Crystal  Symmetry  System  Theory  Remark  Result  measured
Sn5S2SeTe2  No. 166  on the lattice of Ge5S2SeTe2  r²SCAN  -  calculated bandgap energy 0.00 eV  -
Ni2BaSi  No. 194  -  LDA  doubtful: it includes the strain energy of another functional's geometry  enthalpy of formation -0.49 eV/atom  -
chalcopyrite CuAlS2  I-42d  -0.5% biaxial strain in the (001) plane  PET-MAD-S 1.6 (machine-learned potential)  -  strain energy Es 0.256 meV per atom; average in-plane stress (tensile positive) -0.436 GPa  -
CrPd12  Im-3  -  PET-OMat-S (machine-learned potential)  not the ground state  polycrystalline longitudinal sound velocity 4.571 km s⁻¹; aggregate shear-wave velocity VS 2.074 km s⁻¹; Debye characteristic temperature from elastic data 279.2 K  -
TlSbP2S6  P21  -  M05  -  calculated bandgap energy 3.76 eV  band gap 2.34 eV (powder, diffuse reflectance)
TlIn4I5  R-3m  -  PET-OMat-S (machine-learned potential)  without LO-TO splitting  highest-frequency Γ mode without LO–TO splitting 89 1/cm  -
Cu2CaSiSe3Te  No. 8  Cm order with 44% unlike pairs  r²SCAN  -  calculated bandgap energy 1.53 eV  -
ZnCo3Ca2  No. 166  on the lattice of Ca2Rh3Zn  LDA  -  electronic density of states near the Fermi level (within about 0.2 eV) 1.141 states/eV per atom; spin polarization near the Fermi level -69.63 %; maximum spin magnetic moment on a single atom 1.161 μ_B  -
CaHgGe  P63/mmc  -  SCAN  -  reflectance R at λ = 589 nm 58.88 %; refractive index at a wavelength of 589 nm 4.128; Im(ñ) at 589 nm 3.723; refractive index at a wavelength of 193 nm 1.088; Im(ñ) at 193 nm 1.871  -
TaMoCo3Al3  Pmm2  -  HSE06  -  net magnetic moment μ 0.57 μB per atom  -
In3AuSb4  P4/mmm  -  MS-B86bl  -  electronic density of states near the Fermi level (within about 0.2 eV) 0.512 states/eV per atom  -
HfTiNbSn  P4mm  +1.6% biaxial strain in the (001) plane  HISS  -  calculated bandgap energy 0.00 eV  -
TiHfN2  No. 59  -  PBEsol  -  electronic density of states near the Fermi level (within about 0.2 eV) 0.355 states/eV per atom  -
InBi3S6  No. 160  at 1 GPa  HSE06+D3  -  calculated smallest direct gap 1.461 eV  -
Co2TiHfB6  No. 12  -  HISS  -  calculated bandgap energy 0.00 eV  -
LaYO3  P-6m2  -1.6% biaxial strain in the (0001) plane  r²SCAN  -  volume 20.1 Å3/atom  -
Nb2Hf3C3N2  No. 139  -  r²SCAN  without LO-TO splitting  highest-frequency Γ mode without LO–TO splitting 640 1/cm  -
bismuth dioxide  No. 141  -  mTASK  -  electronic density of states near the Fermi level (within about 0.2 eV) 0.241 states/eV per atom  -
NbSn2TiTe8  No. 156  -  r2SCAN+D3(BJ)  -  volume 29.9 Å3/atom  -
Bi2NiRuTi2  No. 122  -  r²SCAN  -  elastic stiffness constant C13 91.08 GPa; elastic stiffness constant C33 208.7 GPa; elastic stiffness constant C44 47.84 GPa; νH 0.325; polycrystalline longitudinal sound velocity 4.547 km s⁻¹; aggregate shear-wave velocity VS 2.316 km s⁻¹  -
cubic Mn3B7O13Br boracite  -  spins parallel  LDA  -  maximum spin magnetic moment on a single atom 4.570 μ_B  -
Ti3SbO2  No. 164  at 9 GPa  r2SCAN+SOC  -  electronic density of states near the Fermi level (within about 0.2 eV) 0.754 states/eV per atom  -
NiCuRh8  No. 123  -  SevenNet-0 (machine-learned potential)  -  volume 13.9 Å3/atom  -
Ni7Co5  No. 65  -  r²SCAN  -  enthalpy of formation -0.01 eV/atom  -